## CdSc4InO8 [F-43m]
r2SCAN results
K0: 148 GPa

## BiZnAlS4 [P4/nnc]
r2SCAN+rVV10 results
K0: 43 GPa

## Al₆WO₁₂ [R3̄, No. 148]
r2SCAN results
K0: 82 GPa

## WSi₂ [C222, No. 21]
PBEsol results
K0: 234 GPa
lab value: WSi2 (I4/mmm): bulk modulus 222 GPa

## Sc₅Si₂S₃ [C2/m, No. 12]
r2SCAN results
K0: 92 GPa

## Ba₂Zn₅Ga₃ [Amm2, No. 38]
r2SCAN results
K0: 52 GPa

## LiIn₂GeAs [R3m, No. 160]
r2SCAN+rVV10 results
K0: 55 GPa

## HfVO4 [Pca21]
r2SCAN+U results
K0: 159 GPa

## CaCuO₂ [Cmcm, No. 63]
r2SCAN+U+rVV10 results
K0: 120 GPa
lab value: CaCuO2 (P4/mmm): bulk modulus 96 GPa

## Ca₂LuO₂N [I4/mmm, No. 139]
r2SCAN results
K0: 137 GPa

## Ca3GaN [Pm-3m]
r2SCAN results
K0: 55 GPa

## Li₂Ca₆Sc₄O₁₁ [Pmmm, No. 47]
r2SCAN results
K0: 124 GPa